hexagonal Ni<sub>3</sub>N | DFT (PBEsol) | density of states within about 0.4 eV of the Fermi level: 0.706 states/eV per atom
Nb<sub>2</sub>MgO<sub>6</sub> in P-42<sub>1</sub>m | HSE06@PBE | calculated smallest direct gap: 4.559 eV; vs expt.: Nb2MgO6 (Pbcn): optical gap = 4.2 eV (single crystal, 15 K, optical absorption edge)